Simulation summary

* tetragonal BiOBr: HSE06+D3 V/N 20.0 A^3/atom [measured: volume 20.64 Å³/atom (diffraction)]
* BiTaBrF7 (space group P1): r2SCAN with spin-orbit coupling r²SCAN spin-splitting energy ΔE at the VBM 75 meV, r2SCAN spin splitting at the conduction band minimum 754 meV, r2SCAN VBM valley splitting 75 meV
* monoclinic (NF3)(BrF5) (space group Cm): r2SCAN+D4 V/N 14.4 A^3/atom
* LuNi2Pb (space group Fm-3m): PBEsol, Reuss's bound at 300 K Reuss-averaged bulk modulus at 300 K (PBEsol) 112.3 GPa
* monoclinic K2ZrS2F2 (space group C2/m): DFT-HSE06 calculated E_g^dir 2.71 eV
* tetragonal NaCaPd2H4 (space group P4/mmm): DFT-r2SCAN ρ(300 K) for 8 nm × 8 nm wire from r2SCAN 9.2 μΩ-cm
* orthorhombic Nd3Si2C2 (space group Cmmm): DFT-r2SCAN ρ 5.78 g/cm³, energy relative to competing phases 36 meV atom⁻¹, total density of states (TDOS) at E_F 0.50 per eV per atom
* LiH2PO4 (space group Cc): DFT-r2SCAN ε(0) 5.4